U2TiO6 (C2/c) | r²SCAN (remark: the magnetic order is undecided) | maximum atomic magnetic moment μ_max 1.66 Bohr magnetons | saturation magnetization 0.41 T | energy by which FM order is favored over the best competing order 1 meV per magnetic atom
LiGe2N3 (Cc) | r²SCAN | calculated electronic band gap 2.67 eV; vs expt.: LiGe2N3 (Cmc21): band gap 4.16 eV
Li4SCl2 (I-42m) | r2SCANh | calculated smallest valence-to-conduction band separation at the same k-point 3.96 eV | ρ_calc 1.26 g/cm³
LiCrF4 (I41md) | PBE | formation energy from the elements -2.76 eV/atom
HgCdSiTe4 (I-4) | r²SCAN | formation energy from the elements -0.26 eV/atom
RbWMo2S3 (P21/m) | r2SCAN+rVV10 | formation energy from the elements -0.87 eV/atom
FeCoSi (P-3m1), transition: Curie | PBE linear response, mean field | T_C^MFA (linear response) 1181 K
TlGa2TeCl5 (P-1) | HSEsol | volume 33.4 Å^3/atom
Ba3Ir2O9 (R-3m) | r2SCAN+rVV10 | ρ_calc 8.11 g/cm³ | decomposition energy (negative if stable) -28 meV/atom | cohesive energy 5.36 eV/atom
Ga2HfCl6 (P-31m) | HSE06 | calculated electronic band gap 3.78 eV
ThTi2N4 (Pmmn) | r²SCAN | calculated smallest valence-to-conduction band separation at the same k-point 0.69 eV
Mg3ZnS4 (P-43m) | r2SCANh | calculated smallest valence-to-conduction band separation at the same k-point 4.21 eV | ρ_calc 2.53 g/cm³ | decomposition energy (negative if stable) 35 meV/atom
Na2Mn(SO4)F2 (C2/c) | r²SCAN (remark: the magnetic order is undecided) | maximum atomic magnetic moment μ_max 4.16 Bohr magnetons | saturation magnetization 0.00 T | energy by which FM order is favored over the best competing order 0.0 meV per magnetic atom
ScSeBr (Pmmn) | r2SCAN+rVV10 | net spin moment 0.00 μB/atom
FeTaO4 (P21/c) | r2SCAN+rVV10 | current spin polarization along the optimal direction 0.0 % | largest altermagnetic band splitting 0.00 eV | average AM spin splitting 0.000 eV | energy by which the lowest altermagnetic ordering is favored over its best non-AM competitor -11.0 meV per magnetic atom
K2MgH4 (I4/mmm) | HSE06 | volume 15.7 Å^3/atom; vs expt.: volume 15.82 Å³/atom (diffraction)
VOsB4 (Pmma) | PBE | ρ_calc 8.93 g/cm³ | decomposition energy (negative if stable) 76 meV/atom | cohesive energy 6.87 eV/atom | electronic DOS g(E_F) 0.30 per eV per atom
NaAcS2 (R-3m) | HSEsol | formation energy from the elements -2.01 eV/atom
FrKAu2Cl6 (P21/m) | HSEsol | calculated electronic band gap 2.01 eV
Cs2KOsO6 (P-421m) | r²SCAN | calculated smallest valence-to-conduction band separation at the same k-point 1.58 eV
LiLa2NiO6 (R-3) | r²SCAN | volume 11.1 Å^3/atom
CrHf2O6 (P42/mnm) | PBE | ρ_calc 7.92 g/cm³ | decomposition energy (negative if stable) 113 meV/atom | cohesive energy 6.80 eV/atom | electronic DOS g(E_F) 0.35 per eV per atom
Li2Hg3S4 (P-1) | r2SCAN, on the structure from r2SCAN+rVV10 | ε_∞ (r2SCAN) 6.08
NiRu3Rh2 (P-62m) | r²SCAN | net spin moment 0.12 μB/atom